crystal & space group & system & theory & remark & result & measured \\
\hline
Sc4ZnAuAg6 & I4mm & - & vdW-DF3-opt1 & - & electronic DOS in a window of about ±0.4 eV centered on the Fermi energy 0.354 states/eV per atom & - \\
TiPdAu & I4mm & -3% uniaxial strain along [110] & DFT (r2SCAN) & - & electronic DOS in a window of about ±0.2 eV centered on the Fermi energy 0.448 states/eV per atom; ⟨v_F⟩ 4.207 10⁵ m/s; total energy per atom referenced to zero strain 11.62 meV per atom; uniaxial tensile stress (negative in compression) -7.634 GPa & - \\
ordered GaSe0.5S0.5 & R3m & +2% biaxial strain in the (0001) plane, other dimensions held & rev-vdW-DF2 & without LO-TO splitting & highest phonon wavenumber at q = 0 (without LO–TO splitting) 314 1/cm & unstrained GaSe0.5S0.5 (alloy, layered hexagonal, P63/mmc): highest zone-centre phonon 340 cm⁻¹ (Raman spectroscopy) \\
GaSiO3 & P-31m & +0.75% shear strain between [1-100] and [0001] & DFT (LDA) & - & calculated smallest valence-to-conduction band gap at the same k-point 3.793 eV & - \\
CoPdNi3 & Imm2 & -1.2% uniaxial strain along [001] & DFT-PBEsol & - & longest center-to-vertex distance in the Co coordination polyhedron 2.709 Å; mean transverse strain ε_trans 0.393 % & - \\
BeHg3TeS3 & Amm2 & - & PBEsol+D3(BJ) & - & R at 589 nm 31.93 %; refractive index at 589 nm 3.372; optical extinction coefficient at a wavelength of 589 nm 0.837; refractive index at 193 nm 2.049; optical extinction coefficient at a wavelength of 193 nm 1.896 & - \\
C6H8Cl2N2Ni & P2/c & at 3 GPa & hybrid DFT (HSE06) & - & calculated electronic band gap 3.6 eV & - \\
AgLi2LaBi2 & P-3m1 & - & optB88-vdW & - & formation energy -0.6 eV/atom & - \\
ordered GeS0.5Se0.5Te & P2 & - & DFT-PBEsol & - & E_onset (α = 10 μm⁻¹) 1.497 eV; R at 589 nm 37.92 %; refractive index at 589 nm 3.286; optical extinction coefficient at a wavelength of 589 nm 1.675; refractive index at 193 nm 1.511; optical extinction coefficient at a wavelength of 193 nm 2.018 & - \\
V2Ti2O7 & Fd-3m & on the lattice of Al2Ti2O7 & DFT-PBEsol & doubtful: two programs disagree under PBEsol & largest atomic spin magnetic moment 1.496 Bohr magnetons & - \\
MgY3Al2 & P4/mmm & - & DFT (r2SCAN) & - & formation energy -0.4 eV/atom & - \\
Ba3Zn2Sn4 & C2/m & +1% biaxial strain in the (001) plane & optB88-vdW & - & electronic DOS in a window of about ±0.2 eV centered on the Fermi energy 0.247 states/eV per atom & - \\
C34H42N6NiS4 & P-1 & - & optB88-vdW+U & - & volume 10 Å³/atom & volume 10.96 Å³/atom (296 K, diffraction) \\
Mo2Co3Al & Cmmm & at 4 GPa & DFT (r2SCAN) & - & volume 12 Å³/atom & - \\
CuMoSe4 & P1 & P1 order with 67% unlike pairs & optPBE-vdW & doubtful: a label or description may not fit the structure that was computed & electronic DOS in a window of about ±0.4 eV centered on the Fermi energy 0.560 states/eV per atom & - \\
4Hc-tantalum diselenide & - & - & MACE-MPA-0 (machine-learned potential) & doubtful: it includes the strain energy of another functional's geometry & formation energy -0.8 eV/atom & - \\
TiPt4Cu & F-43m & - & r2SCAN-L & - & electronic DOS in a window of about ±0.2 eV centered on the Fermi energy 0.559 states/eV per atom & - \\
α-nitrogen & Pa-3 & started as P213 & DFT (LDA) & - & volume 17 Å³/atom & - \\
bismuth(III) arsenate & I41/amd & - & EV93 & - & CBM effective mass 1.35 m₀ & - \\
antimony pentachloride & P63/mmc & - & r2SCAN+D4 & - & calculated smallest valence-to-conduction band gap at the same k-point 1.993 eV & - \\
ordered TiReS3.5Te0.5 & Pm & on the lattice of W2Re2S7Te & HISS & - & calculated electronic band gap 0.0 eV & - \\
Mo3NbSe8 & P-6m2 & - & r2SCAN+D3(BJ) & - & electronic DOS in a window of about ±0.4 eV centered on the Fermi energy 0.221 states/eV per atom & - \\
YCrGa5 & P4/mmm & spins alternating (110) planes & DFT-PBEsol & - & net magnetic moment μ 0.0 μ_B/atom & - \\
KZnP & P-6m2 & on the lattice of RbZnP & optB88-vdW & - & bulk modulus B_0 36 GPa & - \\